delta′-NNb, under biaxial strain of +0.5% in the (11-20) plane
functional: r2SCAN
lowest optical phonon at the zone centre (negative if imaginary): 171.2 cm⁻¹

H4In3S4Tl (P1, No. 1)
functional: HSE06+D3(BJ)
calculated band gap: 2.21 eV

AlAs3In3N (Cm, No. 8)
functional: r2SCAN
remark: without LO-TO splitting
highest zone-center phonon frequency: 478 cm-1

Ba2CoCu2O2S2 (I4/mmm, No. 139)
functional: PET-OMat-S (machine-learned potential)
remark: doubtful: it relaxed to a cell whose proportions differ from the given one's by over 8%; without LO-TO splitting
highest zone-center phonon frequency: 427 cm-1

Ni2GeO4 (Fd-3m), at 12 GPa
functional: HSE06
lowest optical phonon at the zone centre (negative if imaginary): 175.7 cm⁻¹

TlSiS3 (P-31m)
functional: LDA
lowest optical phonon at the zone centre (negative if imaginary): 24.01 cm⁻¹

AuBrCa2O2 (R-3m, No. 166)
functional: PBEsol
lowest optical phonon at the zone centre (negative if imaginary): 70.68 cm⁻¹
mean electronic relative permittivity: 4.409
mean lattice thermal conductivity at 300 K: 4.050 W/(m K)
lattice thermal conductivity across the c axis at 300 K: 4.680 W/(m K)
lattice thermal conductivity along the c axis at 300 K: 2.790 W/(m K)
mean lattice thermal conductivity at 300 K with a single isotope of each element: 4.080 W/(m K)

WOCl4 (I4)
functional: vdW-DF2
remark: without LO-TO splitting
highest zone-center phonon frequency: 754 cm-1

Al2AuCaGa (I4mm, No. 107)
functional: SCAN+rVV10
density of states within about 0.2 eV of the Fermi level: 0.308 states/eV per atom

AuCuV3 (I4mm, No. 107)
functional: PET-OMat-S (machine-learned potential)
volume: 14.0 Å³/atom

La3Zn2 (I4/mmm, No. 139)
functional: HSE06
calculated band gap: 0.00 eV

CaOTeZn (P6_3mc, No. 186)
functional: PBEsol+U
calculated band gap: 1.73 eV

In2GaAlTe4 (C2)
functional: MN15-L
mean electron effective mass: 0.41 m_e

Cu7Ge (Fm-3m)
functional: HISS+SOC
volume: 12.2 Å³/atom

Al2GaN3 (Imm2, No. 44)
functional: HSE06+BSE
refractive index at 589 nm with excitons: 2.301
experiment: Al2GaN3 (alloy, P63mc): refractive index 2.176 (film, in the basal plane, prism coupling at 632.8 nm)

RhPt5 (Cmmm), -1.5% biaxial strain in the (010) plane
functional: r2SCAN
lowest optical phonon at the zone centre (negative if imaginary): 97.19 cm⁻¹